{"compound": "Ni2AuZn", "space_group": "I4/mmm, No. 139", "system": "-1.5% biaxial strain in the (001) plane", "method": "PET-OMat-S (machine-learned potential)", "volume [Å³ per atom]": 13.2}
{"compound": "potassium niobium oxide", "space_group": "P4mm, No. 99", "method": "SCAN+rVV10", "volume [Å³ per atom]": 12.8, "expt.": "volume = 12.98 Å³/atom (diffraction)"}
{"compound": "InSnCrCl6", "space_group": "P3, No. 143", "system": "+3% shear strain between [1-100] and [11-20]", "method": "vdW-DF-cx", "largest spin moment on one atom [μB]": 2.776}
{"compound": "CH7F5N6O2S", "space_group": "P-1, No. 2", "system": "at 1 GPa", "method": "r²SCAN+D3(BJ)", "longest distance from O to its first shell of neighbours [Å]": 1.256, "change in volume [%]": -5.438}
{"compound": "ordered Al0.5Ga0.5Se", "space_group": "Cm, No. 8", "method": "r²SCAN+D3(BJ)", "volume [Å³ per atom]": 24.8}
{"compound": "ordered Hf0.5Zr1.5MoSi2", "space_group": "Immm, No. 71", "method": "PET-OMat-S (machine-learned potential)", "transverse speed of sound in a polycrystal [km/s]": 3.840, "elastic Debye temperature [K]": 491.4}
{"compound": "potassium peroxide", "space_group": "Cmce, No. 64", "system": "+1.5% uniaxial strain along [100], other dimensions held", "method": "B1WC", "computed band gap [eV]": 3.78}
{"compound": "FeB-type manganese monoboride", "space_group": "Pnma, No. 62", "method": "SevenNet-0 (machine-learned potential)", "volume [Å³ per atom]": 8.3, "expt.": "volume = 8.59 Å³/atom (300 K, diffraction)"}
{"compound": "AuCu2InSn4", "space_group": "P-3m1, No. 164", "method": "GGA-PBEsol", "formation energy [eV per atom]": -0.06}
{"compound": "CdTiSeO6", "space_group": "P-31c", "system": "on the lattice of CdTiTeO6", "method": "r²SCAN", "mean distance to the nearest neighbour [Å]": 1.909, "mean distance from the Se site to its 6 nearest neighbours [Å]": 1.827}
{"compound": "V3WCN2", "space_group": "Imm2, No. 44", "system": "+2.4% biaxial strain in the (010) plane, other dimensions held", "method": "r²SCAN", "density of states within about 0.2 eV of the Fermi level [states/eV per atom]": 0.614, "mean in-plane stress, positive in tension [GPa]": 16.44}
{"compound": "Ir3Co4Rh", "space_group": "P4mm, No. 99", "system": "at 4.5 GPa", "method": "r²SCAN", "magnetic moment [μB per atom]": 1.12}